Calculated properties

formula	symmetry	case	functional	remark	result	measured
bcc Fe	Im-3m, No. 229	relaxed from bcc	revPBE	-	DOS within ~0.2 eV of E_F 0.952 states/eV per atom; average Fermi velocity 3.966 10⁵ m/s; spin polarization around the Fermi energy 47.57 %; maximum spin magnetic moment on a single atom 2.248 μB	ordered moment 2.2 μB (for Fe, polarized neutron diffraction)
CdHgSSe	P3m1, No. 156	under uniaxial strain of +1.6% in the [0001] direction	DFT (r2SCAN)	-	computed bandgap 0.20 eV	-
gallium aluminum nitride (Ga₂AlN₃)	Cm, No. 8	-	DFT (PBEsol)	-	shortest Ga–X distance (X in the first shell) 1.932 Å; distance from gallium to the furthest atom in its first coordination sphere 1.966 Å	-
Ge₅Si₇	P3m1, No. 156	-	PET-OMAD-S (machine-learned potential)	-	arithmetic mean of the Voigt and Reuss shear moduli 45.98 GPa; modulus of elasticity (Hill average) 115.3 GPa; elastic constant C11 143.4 GPa; elastic constant C12 51.82 GPa; elastic constant C13 36.60 GPa; elastic constant C33 166.4 GPa	-
In2Ga5AlP8	P3m1	-	PET-OMAD-S (machine-learned potential)	without LO-TO splitting	highest Γ-point phonon frequency 433 cm^-1	-
silver lead fluoride (AgPbF₆)	P-1, No. 2	-	DFT (PBE)	-	DOS within ~0.2 eV of E_F 0.504 states/eV per atom	-
NbOCl₃	P-42₁m, No. 113	-	DFT-LDA	-	computed bandgap 2.76 eV	-
Cd3Zn2S3Se2	Cm	+1.5% uniaxial strain along [001]	Stillinger-Weber (force field)	-	E(ε) − E(0) 1.678 meV/atom; applied uniaxial stress (σ > 0 for tension) 1.496 GPa	-
Mg₅S₄Se	I-4m2, No. 119	-	DFT (PBE)	doubtful: it includes the strain energy of another functional's geometry	formation energy per atom -1.39 eV per atom	-
monoclinic BaBiO₃	C2/m, No. 12	-	DFT (PBEsol)	-	unit-cell parameter a 10.63 Å; lattice parameter b 6.137 Å; lattice parameter c 6.202 Å; D_calc 7.934 g/cm³; mean distance to the closest neighbouring atom 2.265 Å; β (conventional cell) 125.3 deg	a = 6.182, b = 6.136, c = 8.663 Å (monoclinic distorted perovskite, ceramic, 300 K, X-ray powder diffraction, on the paper's own axes); BaBiO3 (orthorhombic): density 7.88 g/cm³
sodium lanthanum hafnium oxide (NaLaHf₂O₆)	P4/mmm, No. 123	-	DFT (PBE)	-	computed min. direct gap 3.707 eV	-
indium gallium aluminum antimonide (In₂Ga₂AlSb₅)	R3m, No. 160	+0.75% equibiaxial strain in (0001)	HSE03	-	computed bandgap 0.00 eV	-
Sr3O2Se	P-3m1	-	PBEsol+D3(BJ)	-	computed bandgap 1.62 eV	-
InGaAs2	Aem2	-	SCAN	-	relative energy E_rel (reference: Pmn21 ordering) -3.770 meV/atom	-
cobalt hafnium silicide (Co₂HfSi₂)	I4/mmm, No. 139	+2.4% equibiaxial strain in (001)	LDA (VWN)	-	DOS within ~0.2 eV of E_F 0.633 states/eV per atom	-
lanthanum yttrium oxide (LaYO₃)	C2/m, No. 12	-1% equibiaxial strain in (001)	DFT (r2SCAN)	-	computed min. direct gap 4.621 eV	-